First-principles data

rock-salt rubidium bromide [Fm-3m] by HSE06+D3 => theoretical band gap 5.61 eV; vs expt.: band gap = 7.5 eV (at an uncertain temperature)
X2-yttrium orthosilicate, geometry optimized with r2SCAN by r2SCAN with independent particles and G0W0's gap, where absorption reaches 1 per μm => theoretical optical gap 7.47 eV; vs expt.: optical gap = 6.69 eV (8 K)
titanite (calcium titanium silicate) [C2/c] by revPBE+D3 => theoretical least direct gap 3.15 eV
Mn3B4 [Immm] by GGA-PBEsol => formation energy -0.43 eV/atom; vs expt.: formation enthalpy = -236.4 kJ/mol (orthorhombic, 298 K)
Ni3S2 [R32] by AM05 => net magnetic moment 0.00 μB/atom
tetragonal spinel zinc manganite by GGA-PBEsol (remark: without LO-TO splitting) => highest zone-center phonon frequency 655 cm-1; vs expt.: highest zone-centre phonon = 679 cm⁻¹ (tetragonal spinel, ceramic, 300 K, micro-Raman scattering)
silver tantalate [R3c], geometry optimized with r2SCAN by DD-r2SCANH with spin-orbit coupling => theoretical band gap 3.72 eV
rutile-type manganese(II) fluoride by vdW-DF-cx => formation energy -2.36 eV/atom; vs expt.: formation enthalpy = -794.96 kJ/mol (298 K)
barium manganese fluoride [Cmc21] by LAK => formation energy -3.70 eV/atom
bowieite (rhodium(III) sulfide) by vdW-DF3-opt2 => formation energy -0.58 eV/atom; vs expt.: formation enthalpy = -262.47 kJ/mol (298 K)
Tb4GaSbS9 [Aea2], on the r2SCAN structure by HISS (remark: 4f levels left out) => theoretical band gap 3.54 eV; vs expt.: band gap = 2.44 eV (orthorhombic)
tellurium tetraiodide [I41/amd] by r2SCAN+rVV10 => cohesive energy 1.79 eV per atom
Eu3In2P4 [Pnnm] by GGA-PBEsol => spin moment of Eu 6.68 μB
rock-salt niobium carbide by r²SCAN => formation energy -0.63 eV/atom; vs expt.: formation enthalpy = -138 kJ/mol (298 K)
rock-salt BaSe [Fm-3m] by rev-vdW-DF2 (remark: without LO-TO splitting) => highest zone-center phonon frequency 108 cm-1; vs expt.: highest zone-centre phonon = 100 cm⁻¹ (infrared reflection TO mode)
PtTe [R-3m] by HSEsol => volume 22.2 Å³/atom; vs expt.: volume = 22.65 Å³/atom (diffraction)
GdCOB [Cm] by vdW-DF3-opt2 => spin moment of Gd 6.78 μB
α-tantalum hemicarbide [P-3m1] by MS2 => lattice constant a 3.094 Å, lattice constant c 4.920 Å; vs expt.: a = 3.103, c = 4.938 Å (experimental value quoted from Bowman)
Pb3(B3O7)(NO3) [Pnma], on the r2SCAN structure by r2SCAN0 => theoretical band gap 5.50 eV
BaPd(IO3)4 [P1] by rev-vdW-DF2 => theoretical least direct gap 1.99 eV; vs expt.: band gap = 1.97 eV (UV-vis diffuse reflectance)
half-Heusler niobium iron antimonide by r2SCANh => net magnetic moment 0.00 μB/atom
cesium arsenide [P63cm], using the r2SCAN-rVV10 relaxed structure by G0W0@PBE => theoretical band gap 0.74 eV
wurtzite zinc sulfide [P63mc] by DFT-LDA (remark: of the electrons alone, at long wavelengths) => refractive index 2.47, birefringence 0.0268; vs expt.: ZnS (phase not stated): refractive index = 2.4 (Ag-activated); ZnS (wurtzite, P63mc): size of the birefringence = 0.004 (single crystal, at 1400 nm)
gamma-tin nitride by PBE+D3 => lattice constant a 9.074 Å; vs expt.: a = 9.037 Å (γ, spinel)
phenakite (beryllium silicate) by HSEsol => isotropic shear modulus 104 GPa, isotropic Young's modulus 265 GPa, isotropic Poisson's ratio 0.275, elastic constant C11 340 GPa, elastic constant C12 146 GPa, elastic constant C13 95.9 GPa; vs expt.: shear modulus = 98.9 GPa (phenacite, single crystal, 298 K, isotropic average), C11 = 341.9 GPa (phenacite, single crystal, 298 K), C12 = 148 GPa (phenacite, single crystal, 298 K), C13 = 136 GPa
Mn4Nb2O9 [P-3c1] by r²SCAN (remark: in its own antiferromagnetic order) => net magnetic moment 0.00 μB/atom
cubic perovskite potassium magnesium fluoride, geometry optimized with r2SCAN by GGA-PBEsol (remark: on the structure from r²SCAN) => electronic permittivity 2.12; vs expt.: electronic permittivity = 1.85 (single crystal, infrared reflectivity at room temperature)
spinel zinc thiochromite [Fd-3m] by B3LYP => lattice constant a 10.156 Å; vs expt.: a = 9.94 Å (H1_1 (spinel type), diffraction)
Li2ZnSnSe4 [Pc] by MS2 => formation energy -0.85 eV/atom
Y-124 [Cmmm] by r2SCAN0, Reuss's bound, as under hydrostatic pressure => bulk modulus 117 GPa; vs expt.: bulk modulus = 118 GPa (powder, neutron diffraction)
monoclinic CuO [C2/c] by GGA-PBEsol => spin moment of Cu 0.00 μB; vs expt.: ordered moment = 0.65 μB (for Cu)
ZrSiO4 [I41/amd] by GGA-PBEsol => lattice constant a 6.616 Å, lattice constant c 5.977 Å; vs expt.: a = 6.59, c = 5.94 Å (zircon)